Simulation summary

Calculations on KGe2H3O5 (P1) with DFT-r2SCAN (remark: doubtful) yield a directional harmonic mean hole mass ⟨1/m_h*⟩⁻¹ of 2.771 m_0.
Calculations on YTiAl (P4/nmm) with DFT-HSE06 yield an electronic DOS in a window of about ±0.2 eV centered on the Fermi energy of 0.703 states/eV per atom.
Calculations on ZrW2O8 (P-3m1) with MS-B86bl (remark: doubtful: it includes the strain energy of another functional's geometry) yield a formation energy of -2.32 eV atom⁻¹.
With PET-OMat-S (machine-learned potential), we obtain for InGa4Al2As7 (R3m) an elastic modulus C44 of 31.52 GPa, a Poisson's ratio (Hill) of 0.248, a hardness (Vickers, empirical estimate) of 5.397 GPa, a polycrystalline P-wave velocity of 4.766 km/s, a polycrystalline shear wave velocity of 2.757 km/s and a Debye temperature Θ_D from the average sound velocity of 313.6 K.
With DFT-PBEsol, we obtain for RbCd2BO3BrCl (R3) an average volume per atom of 25.8 Å³ per atom.
With optB86b-vdW, we obtain for Sb2S2Se (R-3m) an average volume per atom of 25.2 Å³ per atom.
With B3LYP, we obtain for ZnCu2SiS4 (Pmn21) a computed smallest valence-to-conduction band gap at the same k-point of 3.022 eV. Measurements on it find a smallest direct gap of 3.32 eV (wurtz-stannite, 300 K).
Calculations on LiNbO3-type magnesium metasilicate (P = 6 GPa) with DFT-r2SCAN (remark: without LO-TO splitting) yield a top zone-centre optical mode of 887 cm-1. As measured, MgSiO3 (R-3) at ambient pressure has a highest zone-centre phonon of 802 cm⁻¹ (powder, 293 K, Raman spectroscopy).
With DFT-PBEsol, we obtain for KLiMgS2 (I-4m2) an average volume per atom of 21.7 Å³ per atom.
With PET-OMat-S (machine-learned potential), we obtain for beryllium sulphide (P42/mnm) a formation energy of -1.03 eV atom⁻¹. Measurements on BeS (F-43m) find a formation enthalpy of -238 kJ/mol (298 K).
With WC, we obtain for Ag2ScBO4 (I-4) an average volume per atom of 12.0 Å³ per atom.
Calculations on InGa2 (Fd-3m) (on the lattice of MgGa2) with MS-B86bl yield an electronic DOS in a window of about ±0.2 eV centered on the Fermi energy of 0.393 states/eV per atom.
Calculations on KMg2GaO4 (I-42m) with DFT-PBEsol yield a lowest optical phonon frequency at Γ (imaginary shown as negative) of 169.1 cm-1.
With DFT-PBEsol, we obtain for HfAsBi (P4/nmm) an electronic DOS in a window of about ±0.2 eV centered on the Fermi energy of 0.274 states/eV per atom.
Calculations on ordered PbHg0.5Zn0.5Te2 (Pmm2) with LDA (VWN) (remark: doubtful: the gap is so narrow that the bands may be crossed or inverted) yield a computed smallest valence-to-conduction band gap at the same k-point of 0.036 eV.
Calculations on Mg3ZnO4 (P4/mmm) (-1.5% uniaxial strain along [100]) with PET-MAD-S 1.6 (machine-learned potential) yield an average volume per atom of 9.3 Å³ per atom.
Calculations on CdHg5Se2Te4 (C2) with DFT-r2SCAN yield a mass density of 7.397 g/cc, a mean nearest-neighbor separation of 2.760 Å, an a of 6.451 Å, a b lattice parameter of 19.24 Å, a c of 6.451 Å and a β angle of the conventional unit cell of 90.02 °.
Calculations on CuAgAl2Se2Te2 (P1) with PET-OMAD-S (machine-learned potential) yield an isotropic shear modulus μ (Hill approximation) of 20.58 GPa, a Young's modulus (Voigt–Reuss–Hill average) of 55.10 GPa, a maximum zone-centre phonon frequency ω_max of the modelled cell of 342.4 cm-1, a mixing enthalpy with respect to Cc CuAlSeTe and Cc AgAlSeTe of 6.395 meV per atom, a Poisson's ratio (Hill) of 0.339 and a polycrystalline P-wave velocity of 4.019 km/s.
With OFR2, we obtain for antiperovskite Sc3InN (Pm-3m) (-1.2% [110] uniaxial strain) an electronic DOS in a window of about ±0.2 eV centered on the Fermi energy of 0.472 states/eV per atom, an elastic strain energy of 1.786 meV per atom and a uniaxial stress (tension positive) of -2.623 GPa.
Calculations on CsBe4P3 (P4/mmm) with GAM yield a lowest optical phonon frequency at Γ (imaginary shown as negative) of 90.94 cm-1.
Calculations on TiClI3 (P63mc) (at 3 GPa) with HSE06+D3 yield an average volume per atom of 34.1 Å³ per atom.
With DFT-r2SCAN, we obtain for Pb4Ta2O9 (P63/m) (remark: doubtful) a directional harmonic mean hole mass ⟨1/m_h*⟩⁻¹ of 1.150 m_0.
Calculations on ordered In0.6Al0.4P0.8As0.2 (Imm2) with DSH+SOC yield a computed bandgap energy of 2.03 eV.
With DFT-HSE06, we obtain for ordered Hg0.5Zn0.5Se0.625S0.375 (P1) a computed bandgap energy of 1.21 eV.
Calculations on ZrAgInAl (Pmmm) with DFT-PBEsol yield a formation energy of -0.34 eV atom⁻¹.
With PET-OMAD-S (machine-learned potential), we obtain for delafossite silver aluminum oxide (R-3m) (P = 3 GPa) an elastic modulus C44 of 17.66 GPa and a Poisson's ratio (Hill) of 0.342.
Calculations on ordered Cs1.5K0.5AuAs0.5P0.5 (Pm) with PET-MAD-S 1.6 (machine-learned potential) yield a formation energy of -0.58 eV atom⁻¹.
Calculations on Ni2AuCd (P4/mmm) (+1% [100] uniaxial strain) with DFT-r2SCAN (remark: without LO-TO splitting) yield a top zone-centre optical mode of 223 cm-1.
With DFT-r2SCAN, we obtain for iron orthotantalate (F222) a maximum site-projected spin moment of 3.952 μB. In the lab, FeTaO4 (P42/mnm) shows an ordered moment of 2.96 μB (for Fe, 77 K).
Calculations on Na4Be4AsP3 (I4mm) with HSEsol yield a computed smallest valence-to-conduction band gap at the same k-point of 2.185 eV.
With DFT-PBEsol, we obtain for LaPbSbO6 (P312) (biaxially strained by +1% in the (11-20) plane) a lowest optical phonon frequency at Γ (imaginary shown as negative) of 90.11 cm-1, a mean clamped-ion dielectric constant of 4.515 and a zero-frequency electronic refractive index (directional average) of 2.125.
With DFT-r2SCAN, we obtain for Lu4N2Te2Se (C2/m) a directional harmonic mean hole mass ⟨1/m_h*⟩⁻¹ of 0.342 m_0 and a maximum zone-centre phonon frequency ω_max of the modelled cell of 674.1 cm-1.